formula & space group & case & method & average volume per atom [A^3/atom] & measured \\
\hline
NaBiS2 & R-3m & +0.75% biaxial strain in the (0001) plane & PBEsol & 24 & - \\
thortveitite-type In$_2$Si$_2$O$_7$ & - & external pressure of 6 GPa & PET-OMAD-S (machine-learned potential) & 12 & In2Si2O7 (C2/m) at ambient pressure: volume 11.89 Å³/atom (300 K, diffraction) \\
GaAsP2Te6 & R3 & - & rVV10 & 31 & - \\
AuAlSSe & Cc & - & PET-MAD-S 1.6+D3(BJ) (machine-learned potential) & 22 & - \\